Computed values

formula, space group, case, expt., theory, remark, result
tungsten hafnium oxide (WHfO₄), "Cmmm, No. 65", at p = 8 GPa, -, PBE, -, density of electronic states g(E) within roughly 0.2 eV on either side of the Fermi level 0.712 states/eV per atom
ordered Mg₀.₂₅Zn₀.₇₅O, "P3m1, No. 156", at p = 12 GPa, "Mg0.25Zn0.75O (alloy, wurtzite, P63mc): band gap 3.8 eV (film, 300 K, optical absorption)", PBEsol, -, theoretical minimum vertical band gap 1.067 eV
zinc tin arsenide (ZnSnAs₂), "P4̄m2, No. 115", -, -, optB88-vdW, without LO-TO splitting, highest-frequency Γ mode without LO–TO splitting 230 1/cm
AsAlNSb, "P3m1, No. 156", -, -, PBEsol, doubtful: it includes the strain energy of another functional's geometry, E_form 0.37 eV per atom
CuPt-ordered Ga2PAs, R3m, +2% biaxial strain in the (0001) plane, -, WC, -, ΔE vs. the undeformed cell 9.099 meV atom⁻¹; mean in-plane stress σ∥ (positive = tensile) 3.251 GPa
intermetallic Al₂Nb, "P6/mmm, No. 191", in the unit cell of Al₂Mo, -, r²SCAN, -, density of electronic states g(E) within roughly 0.2 eV on either side of the Fermi level 0.506 states/eV per atom; average electron speed at the Fermi level 4.972 10⁵ m/s
MoSeTe, -, two-dimensional (2D) nanosheet, -, PBE, -, theoretical minimum vertical band gap 1.275 eV
ordered Na₀.₅Li₀.₅VO₂, "P3̄m1, No. 164", in the unit cell of NaLiNb₂O₄, -, PBE, -, theoretical minimum vertical band gap 0.977 eV
cesium tungsten selenide (CsW₂Se₆), "Fd3̄m, No. 227", -, -, SevenNet-0 (machine-learned potential), -, average volume per atom 31.0 A^3/atom
hafnium niobium carbide (Hf₅Nb₃C₈), "P4/mmm, No. 123", -, -, PBEsol, -, length of lattice vector a 3.214 angstrom; unit-cell parameter c 18.18 angstrom; D_calc 11.21 g/cc; mean NN distance 2.245 angstrom; shortest Nb–neighbor distance in the first coordination shell 2.208 angstrom; largest Nb–ligand distance in the first coordination shell 2.273 angstrom
wurtzite CdSe, "P6₃mc, No. 186", -, bulk modulus 53 GPa, PBEsol, -, bulk modulus B0 52 GPa
HfCr3N4, Pm-3m, -, -, PBEsol, not the ground state, average volume per atom 9.6 A^3/atom
Gd2Cu2Ga, Cmce, -, -, PBE+U, -, E_form -0.34 eV per atom
ordered Ge₀.₂₅Si₁.₇₅C, "P3m1, No. 156", -, -, rev-vdW-DF2, -, D_calc 3.379 g/cc; mean NN distance 1.977 angstrom; length of lattice vector a 3.218 angstrom; unit-cell parameter c 17.38 angstrom; mean first-shell distance at the Ge site 2.328 angstrom
LaCuOSe, "P4/nmm, No. 129", -2% equibiaxial strain in (001), -, PBE, without LO-TO splitting, highest-frequency Γ mode without LO–TO splitting 445 1/cm
calcium tin oxide (Ca₆SnO₈), "Fm3̄m, No. 225", -, -, PBEsol, -, electron effective mass m* 0.41 m_e
α-CuInSe₂, -, [001] axis strained uniaxially by +1%, -, PBE, doubtful, mean ε_trans -0.388 %
PdSe2, Pa-3, -, -, AM05, doubtful: it includes the strain energy of another functional's geometry, E_form -0.27 eV per atom
cubic perovskite BaZrO₃, -, -, "band gap 5.0 eV (perovskite, powder, optical spectroscopy)", HSE06@PBE, -, theoretical band-gap energy 4.98 eV
ordered W₀.₅Mo₀.₅O₃, "Fm3̄m, No. 225", -, -, PET-OMAD-S (machine-learned potential), -, average volume per atom 13.7 A^3/atom
intermetallic AgIn, "Pm, No. 6", -0.8% equibiaxial strain in (001), -, PBEsol, -, theoretical band-gap energy 0.00 eV
scandium gallium oxide (ScGa₃O₆), "R3, No. 146", -, -, PBEsol, -, average volume per atom 10.5 A^3/atom
Ga2SbAs, P-4m2, -, -, PET-OMat-S (machine-learned potential), -, average volume per atom 26.8 A^3/atom
magnesium indium aluminum oxide (MgInAlO₄), "Imma, No. 74", -, -, PBEsol, -, theoretical minimum vertical band gap 2.403 eV
ordered Ba₀.₅Sr₀.₅Ge₃, "Fm3̄m, No. 225", -, -, PET-MAD-S 1.6 (machine-learned potential), -, bulk modulus B0 50 GPa
Li₂BC₂, "I4/mmm, No. 139", -, -, SevenNet-l3i5 (machine-learned potential), without LO-TO splitting, highest-frequency Γ mode without LO–TO splitting 1142 1/cm
C₃Si, "P4̄m2, No. 115", +1% equibiaxial strain in (001), -, PBEsol, -, length of lattice vector a 2.810 angstrom; unit-cell parameter c 4.079 angstrom; D_calc 3.305 g/cc; mean NN distance 1.695 angstrom; shortest Si–neighbor distance in the first coordination shell 1.833 angstrom; largest Si–ligand distance in the first coordination shell 1.833 angstrom
TlInAsBr, "Fmmm, No. 69", in the unit cell of TlInAsI, -, LDA, doubtful, density of electronic states g(E) within roughly 0.2 eV on either side of the Fermi level 0.205 states/eV per atom
D022 TaAl₃, -, [001] axis strained uniaxially by -2%, -, PET-OMat-S (machine-learned potential), without LO-TO splitting, highest-frequency Γ mode without LO–TO splitting 346 1/cm
ordered Sc₀.₂₅Ga₀.₅Al₀.₂₅N, "P4̄2m, No. 111", -, -, GW (G0W0@PBEsol), -, theoretical minimum vertical band gap 4.025 eV
NaAl2P, P6222, -, -, PET-OMat-S (machine-learned potential), doubtful: it relaxed to a cell whose proportions differ from the given one's by over 8%, lowest q = 0 optical phonon frequency ν_opt (minus sign if imaginary) -101.8 1/cm
zinc bismuth bromide (Zn₂BiBr), "R3m, No. 160", -, -, LDA, -, elastic stiffness constant C33 42.30 GPa; elastic stiffness constant C44 8.44 GPa